Calculations on the gadolinium ruthenium germanide GdRu₂Ge₂ (No. 139) (-0.5% biaxial strain in the (001) plane) with r2SCAN+rVV10 yield a magnetic moment of 1.44 μB per atom. When unstrained GdRu2Ge2 (I4/mmm) is measured, the saturation moment per atom is 1.4 μB (in a saturating field, 2 K, vibrating-sample magnetometry).
Calculations on D03-ordered Fe₃Al with GGA-PBE yield a magnetic moment of 1.49 μB per atom. Experimentally, it has a saturation moment per atom of 1.3 μB.
With revPBE, we obtain for AuLi3 (Pm-3m) a bulk modulus of 36 GPa.
Calculations on MgGe₂SnTe₅ (No. 156) (-1.5% uniaxial strain along [0001], other dimensions held) with DFT-LDA yield a density of states within about 0.2 eV of the Fermi level of 0.567 states/eV per atom.